{"compound": "Ti2LaKO6", "space_group": "Fm-3m, no. 225", "method": "PBE", "electron effective mass [mₑ]": 0.57}
{"compound": "Ti2ZrSr3O9", "space_group": "P-3m1, no. 164", "system": "+1.5% (11-20) biaxial strain, out-of-plane dimension fixed", "method": "PBEsol", "remark": "doubtful", "hole effective mass mh* harmonically averaged over directions [mₑ]": 1.200}
{"compound": "ZnNiZr6", "space_group": "Pm-3, no. 200", "system": "+1.6% strain applied along the [111] axis", "method": "PBE", "near-Fermi-level density of states (DOS, window half-width ≈ 0.2 eV) [states/eV per atom]": 1.280, "energy difference ΔE with respect to the unstrained lattice [meV/atom]": 0.448, "uniaxial tensile stress (negative in compression) [GPa]": 0.550}
{"compound": "Cu2S", "space_group": "Pn-3m", "system": "-1.5% biaxial strain in the (001) plane", "method": "r2SCAN", "energy difference ΔE with respect to the unstrained lattice [meV/atom]": 0.402, "average in-plane stress (σxx + σyy)/2 (tensile > 0) [GPa]": -0.146}
{"compound": "nickel", "system": "(001) biaxial strain, ε = -1.5%", "method": "SevenNet-0 (machine-learned potential)", "energy difference ΔE with respect to the unstrained lattice [meV/atom]": 3.833, "average in-plane stress (σxx + σyy)/2 (tensile > 0) [GPa]": -3.925}
{"compound": "Na2CO3", "space_group": "C2/m", "system": "+2.4% biaxial strain in the (100) plane", "method": "revPBE+D3(BJ)", "electron effective mass [mₑ]": 0.63}
{"compound": "pyrochlore Ta2Sn2O7", "method": "LDA", "remark": "doubtful: it includes the strain energy of another functional's geometry", "E_f [eV per atom]": -2.56}
{"compound": "Zr3HfS8", "space_group": "P-4m2, no. 115", "method": "SevenNet-0 (machine-learned potential)", "cell volume per atom [Å³/atom]": 20.7}
{"compound": "GaCdPtLi", "space_group": "F-43m, no. 216", "method": "LDA", "near-Fermi-level density of states (DOS, window half-width ≈ 0.2 eV) [states/eV per atom]": 0.285, "average vF [10⁵ m/s]": 11.07}
{"compound": "ScTeCl", "system": "2D sheet, in the unit cell of GaTeCl", "method": "PBE", "valence band maximum below the vacuum level [eV]": 7.18}
{"compound": "CoInO3", "space_group": "Pm-3m, no. 221", "method": "PBEsol", "cell volume per atom [Å³/atom]": 10.1}
{"compound": "SnGeO2S2", "space_group": "Cmmm", "system": "at 8 GPa", "method": "revPBE+D3(BJ)", "remark": "doubtful", "near-Fermi-level density of states (DOS, window half-width ≈ 0.2 eV) [states/eV per atom]": 0.104}
{"compound": "rock-salt PbSe", "space_group": "Fm-3m", "system": "+1% biaxial strain in the (001) plane", "method": "GW (G0W0@LDA)", "calculated minimum vertical band gap [eV]": 0.511, "expt.": "unstrained PbSe (rocksalt, Fm-3m): smallest direct gap = 0.29 eV (300 K, direct)"}
{"compound": "lutetium tantalate", "space_group": "Pnc2, no. 30", "method": "PBEsol", "G_VRH [GPa]": 35.94, "Hill-averaged Young's modulus [GPa]": 98.89, "isotropic Poisson ratio (VRH)": 0.376, "isotropic aggregate VP [km s⁻¹]": 4.378, "shear sound speed (polycrystalline) [km s⁻¹]": 1.953}
{"compound": "B2Al2P3As", "space_group": "Amm2, no. 38", "method": "PET-OMat-S (machine-learned potential)", "Debye temperature (elastic) [K]": 613.6}
{"compound": "TiNb", "space_group": "R-3m", "method": "rev-vdW-DF2", "near-Fermi-level density of states (DOS, window half-width ≈ 0.2 eV) [states/eV per atom]": 1.595, "average vF [10⁵ m/s]": 4.113}
{"compound": "W2MoO9", "space_group": "Cmmm", "method": "PET-MAD-S 1.6 (machine-learned potential)", "K0 [GPa]": 167}
{"compound": "ZnScInO4", "space_group": "R3m, no. 160", "system": "+3% axial strain along [1-100] at fixed cross-section", "method": "HSE06", "calculated minimum vertical band gap [eV]": 3.335}
{"compound": "Al2ScLaO6", "space_group": "P4/mmm, no. 123", "method": "PBE", "ρ_calc [g/cm^3]": 5.318, "mean NN distance [Å]": 2.003, "unit-cell parameter a [Å]": 3.737, "c [Å]": 7.464, "average distance from the Sc site to its 12 nearest neighbors [Å]": 2.602}
{"compound": "Ni2Ag3", "space_group": "P-3m1", "method": "PET-OMat-S (machine-learned potential)", "remark": "without LO-TO splitting", "highest phonon wavenumber at q = 0 (without LO–TO splitting) [cm-1]": 227}
{"compound": "GeSi3", "space_group": "C2/m", "system": "+1.5% uniaxial strain along [100]", "method": "PBE", "unit-cell parameter a [Å]": 13.19, "b [Å]": 3.914, "c [Å]": 6.767, "ρ_calc [g/cm^3]": 3.032, "mean NN distance [Å]": 2.393, "shortest Ge–neighbor distance in the first coordination shell [Å]": 2.418}
{"compound": "ZnHgS2", "space_group": "R3m, no. 160", "method": "MACE-MPA-0+D3(BJ) (machine-learned potential)", "elastic stiffness constant C44 [GPa]": 17.44, "isotropic Poisson ratio (VRH)": 0.358, "isotropic aggregate VP [km s⁻¹]": 3.905, "shear sound speed (polycrystalline) [km s⁻¹]": 1.834, "Debye temperature (elastic) [K]": 217.3}
{"compound": "4H-ZnS", "space_group": "P63mc", "system": "-1.5% biaxial strain in the (0001) plane", "method": "Stillinger-Weber (force field)", "cell volume per atom [Å³/atom]": 19.5, "expt.": "unstrained ZnS (4-layer polytype, P63mc): volume = 19.81 Å³/atom (diffraction)"}
{"compound": "SnGeSeS3", "space_group": "P1, no. 1", "method": "r²SCANh", "calculated minimum vertical band gap [eV]": 2.813}